Computed values

MACE-MPA-0 (machine-learned potential) predicts that Li2TaNbO6 (No. 148) has a volume per atom of 11 Å³ per atom. DFT-PBE predicts that TaV3N4 (R-3m) has a volume per atom of 9 Å³ per atom. DFT-PBE gives zinc-blende GaN (biaxial ε∥ = +0.75%, (001) plane) a volume per atom of 12 Å³ per atom. In experiments on unstrained GaN (P63mc), the volume is 11.52 Å³/atom (diffraction). DFT-PBE gives ZrTiN2 (P4/mmm) (-0.5% biaxial strain in the (110) plane) a volume per atom of 11 Å³ per atom. DFT-PBE gives Rh2AgCu3 (No. 6) a volume per atom of 14 Å³ per atom. MACE-MPA-0 (machine-learned potential) gives TiCrC (No. 160) a volume per atom of 11 Å³ per atom. DFT-PBE gives Au2CuInSn (P3m1) a volume per atom of 21 Å³ per atom. DFT-PBE predicts that MgGeNBi (P3m1) has a volume per atom of 22 Å³ per atom.